When Au3PS4 in I-42m is calculated with MS0, the ΔEf is 0.14 eV per atom. When V3Mo2 in I4/mmm is calculated with DFT-r2SCAN, the ΔEf is -0.11 eV per atom. When LaYSbSe in P2/m is calculated with DFT-PBEsol, the ΔEf is -1.56 eV per atom. We ran DFT-HSE06 on Cu6Ga2N in Fm-3m and found that its ΔEf is 0.18 eV per atom. We ran MACE-MPA-0 (machine-learned potential) on Sb4AlNAs4 in I-4 (remark: doubtful: it relaxed to a cell whose proportions differ from the given one's by over 8%) and found that its ΔEf is 0.18 eV per atom. When Ba2IrZnN in P4/mmm is calculated with BEEF-vdW, the ΔEf is -0.46 eV per atom. We ran r2SCAN+SOC on CaHfCu4Al2 in P-6m2 and found that its ΔEf is -0.28 eV per atom. We ran DFT-PBEsol on Tl2CdPbBr6 in R3 and found that its ΔEf is -0.94 eV per atom. We ran RPA@r2SCAN on HfTiCoNi in Amm2 and found that its ΔEf is -0.31 eV per atom. We ran RPA@r2SCAN on KBaBi in F-43m and found that its ΔEf is -0.83 eV per atom. When Nb2Mn3Si in R-3m is calculated with DFT-r2SCAN, the ΔEf is -0.30 eV per atom. We ran MACE-MPA-0 (machine-learned potential) on BaRhGa3 in I4mm and found that its ΔEf is -0.51 eV per atom. When Ga4GeP2Se in I-42m is calculated with DFT-HSE06, the ΔEf is -0.42 eV per atom. We ran DFT-PBEsol on EuLiSF in P4/nmm and found that its ΔEf is -2.49 eV per atom. When LaCoCd5 in P4/mmm is calculated with PET-OMat-S (machine-learned potential), the ΔEf is -0.03 eV per atom. When CsRbNa2S2 in P4mm is calculated with DFT-PBEsol, the ΔEf is -1.10 eV per atom. When AgSnGaF6 in P3 is calculated with DFT (LDA), the ΔEf is -2.38 eV per atom. When K3O4Br in I4/mmm is calculated with DFT-HSE06, the ΔEf is -0.79 eV per atom. When BeZnTe2 in Cm is calculated with DFT-HSE06, the ΔEf is -0.54 eV per atom. When NbTi2SiC4 in P3m1 is calculated with MACE-MPA-0 (machine-learned potential), the ΔEf is -0.09 eV per atom. When MgNiGa in I4mm is calculated with DFT (LDA), the ΔEf is -0.31 eV per atom. When Mg3Zn3S2Se4 in Cm is calculated with DFT-PBEsol, the ΔEf is -1.00 eV per atom. We ran optB88-vdW on Ta2Ru3Al in P4/mmm (remark: doubtful: it includes the strain energy of another functional's geometry) and found that its ΔEf is -0.55 eV per atom. We ran rVV10 on Hf3Se5Te in P3m1 and found that its ΔEf is -1.19 eV per atom. When BiSBr in P3m1 is calculated with r2SCAN+D3(BJ), the ΔEf is -0.73 eV per atom. In the lab, BiSBr (Pnma) shows a formation enthalpy of -168.2 kJ/mol (powder, 298 K, decomposition pressure measurements). We ran r2SCAN+D3(BJ)-ATM on Hf3MoCN3 in Amm2 and found that its ΔEf is -1.42 eV per atom. When SrInS2Cl in C2/m is calculated with r2SCAN+SOC (remark: doubtful: it includes the strain energy of another functional's geometry), the ΔEf is -1.59 eV per atom. We ran DFT-PBEsol on ordered Ba0.5Sr0.5CO3 in P21/m and found that its ΔEf is -2.35 eV per atom. We ran BLYP on IrRuGe4 in P4/mmm (remark: doubtful: it includes the strain energy of another functional's geometry) and found that its ΔEf is 0.02 eV per atom. We ran DFT-HSE06 on ZrTa2AlC2 in P63/mmc (remark: doubtful: it includes the strain energy of another functional's geometry) and found that its ΔEf is -0.80 eV per atom. We ran vdW-DF-cx on MgNbCu4 in F-43m and found that its ΔEf is 0.09 eV per atom. When Hg3NI3 in Pm is calculated with DFT-r2SCAN, the ΔEf is 0.00 eV per atom.